Formula  Space group  System  Method  Remark  Highest phonon wavenumber at q = 0 (without LO–TO splitting) [cm⁻¹]  experiment
orthorhombic perovskite KNbO₃  -  shear strain of +1.5% between the [100] and [010] directions  GGA-PBEsol  without LO-TO splitting  575  unstrained KNbO3 (orthorhombic perovskite, Amm2): highest zone-centre phonon = 600 cm⁻¹ (ceramic, 300 K, Raman)
Cr₃TaCN₃  P3m1, No. 156  uniaxially strained by +0.8% along [0001]  PET-MAD-S 1.6 (machine-learned potential)  without LO-TO splitting  713  -
InB₃N₄  P-6m2, No. 187  -  PET-OMat-S (machine-learned potential)  without LO-TO splitting  1228  -
Gd2TiN3  Immm  -  SevenNet-0 (machine-learned potential)  without LO-TO splitting  475  -
InGaS₂  P-6m2, No. 187  -  MACE-MPA-0+D3(BJ) (machine-learned potential)  without LO-TO splitting  329  -
alpha-PbO2-type TiO₂  -  uniaxially strained by -0.5% along [001]  SevenNet-l3i5+D3(BJ) (machine-learned potential)  without LO-TO splitting  791  unstrained TiO2 (rutile, P42/mnm): highest zone-centre phonon = 826 cm⁻¹ (Raman)
ScPb₂SbS₆  Fm-3m, No. 225  -  PET-OMAD-S (machine-learned potential)  without LO-TO splitting  421  -
GeS  R3m, No. 160  (0001)-plane biaxial strain: -1.5%  GGA-PBEsol  doubtful; without LO-TO splitting  159  -
Ti₂RuFe  P4/mmm, No. 123  -  MACE-MPA-0 (machine-learned potential)  without LO-TO splitting  328  -
InGaPAs  P3m1, No. 156  uniaxially strained by +1.5% along [0001]  PET-OMAD-S (machine-learned potential)  without LO-TO splitting  324  -
GaNbC₂  P6₃mc, No. 186  (11-20)-plane biaxial strain: -1.5%  MACE-MPA-0 (machine-learned potential)  doubtful: it relaxed to a cell whose proportions differ from the given one's by over 8%; without LO-TO splitting  581  -
RuNiAgAl₂  I4mm, No. 107  -  MACE-MPA-0 (machine-learned potential)  without LO-TO splitting  290  -
Ba₂InTaO₆  P4/mmm, No. 123  -  PET-OMAD-S (machine-learned potential)  without LO-TO splitting  740  -
RbKTa₂O₆  Amm2, No. 38  -  MACE-MPA-0 (machine-learned potential)  without LO-TO splitting  836  -
WSn3Te8  P-6m2  -  rVV10  without LO-TO splitting  172  -
trigonal Te  P3221  +0.8% uniaxial strain along [11-20]  PET-OMAD-S+D3(BJ) (machine-learned potential)  doubtful; without LO-TO splitting  107  unstrained Te (P3221): highest zone-centre phonon = 142 cm⁻¹ (Raman)
NaBa4Bi3O  I4/mcm  -  MACE-MPA-0 (machine-learned potential)  without LO-TO splitting  281  -
SiGe₇  Pmm2, No. 25  -  MACE-MPA-0 (machine-learned potential)  without LO-TO splitting  346  -
MgO  Fm-3m  -  GGA-PBEsol  without LO-TO splitting  393  highest zone-centre phonon = 396 cm⁻¹ (rocksalt, single crystal, 300 K, infrared spectroscopic ellipsometry)
In₂Al₂AsSb₃  Pmm2, No. 25  -  SevenNet-l3i5 (machine-learned potential)  without LO-TO splitting  290  -
Fe₅Cu₃  I4/mmm, No. 139  -  MACE-MPA-0 (machine-learned potential)  without LO-TO splitting  264  -
Ag₂TaNbO₆  R3, No. 146  -  MACE-MPA-0 (machine-learned potential)  without LO-TO splitting  868  -
Cu₂NiAl  Fm-3m, No. 225  -  SevenNet-l3i5 (machine-learned potential)  without LO-TO splitting  300  -
NaCl-type BaO  -  1 GPa  LDA  without LO-TO splitting  131  BaO (Fm-3m) at ambient pressure: highest zone-centre phonon = 146 cm⁻¹ (infrared TO mode)